Calculated properties

CsRbPdSe2 [Imm2], (010) surface, 19.0 Å film by TM => EA 3.41 eV
FePdSb4 (iron palladium antimonide) [P21/c], (010)-oriented surface, 9.5 Å slab by DFT-HSE06 (remark: doubtful: it includes the strain energy of another functional's geometry) => E_surf 0.63 J/m²
Fe2TlSe2 (iron thallium selenide) [I4/mmm], (100)-oriented surface, 3.6 Å slab by DFT-r2SCAN => vacuum work function 4.43 eV
Ca2CdSb2 (calcium cadmium antimonide) [Pnma], (010)-oriented surface, 9.2 Å slab by DFT-PBEsol => E_surf 0.83 J/m²
PbSeSnTe [P2/m], neutral Pb on the Sn site, 32-atom supercell, referenced to the pure elements by SCAN (remark: doubtful: it includes the strain energy of another functional's geometry) => defect formation energy -0.66 eV
AgAuCl5Cs2F [Fmm2] by DFT-r2SCAN => hole eff. mass (directional harmonic avg.) 0.547 m₀, energy relative to the composition-weighted average of Cs2AgAuF6 and Cs2AgAuCl6 in their I4/mmm forms 11.00 meV atom⁻¹
La2TiIr4Ge3 [C222], Co substituting for Ir (site 1 of 3), 1 in 12 by DFT-HSE06 => DOS within ~0.4 eV of E_F 0.469 states/eV per atom
In2Ga3P4As [Cm] by PET-OMat-S (machine-learned potential) => bulk modulus B_0 64 GPa
Zr2TaGe2 (zirconium tantalum germanide) [P4/mbm], (100)-oriented surface, 10.4 Å slab by WC (remark: doubtful: it includes the strain energy of another functional's geometry) => E_surf 2.54 J/m²
CaFeOSe [Pnma] by DD-r2SCANH => calculated largest energy gap near the Fermi level 2.496 eV, calculated highest occupied to lowest unoccupied eigenvalue gap 2.496 eV, largest local magnetic moment (spin contribution) 3.259 μ_B [measured: optical gap 1.83 eV (taking the gap as indirect, at room temperature, by optical absorption, on a single crystal); CaFeOSe (Cmc21): ordered moment 3.52 μB (for Fe, 5 K, powder neutron diffraction)]
Ba5Mg [C2/m], (100) surface, 13.6 Å film by DFT-PBEsol => DOS within ~0.2 eV of E_F 1.642 states/eV per atom
Mo4S8Se2W [Cm] by GFN1-xTB (tight binding) (remark: doubtful: it relaxed to a cell whose proportions differ from the given one's by over 8%) => calculated highest occupied to lowest unoccupied eigenvalue gap 0.189 eV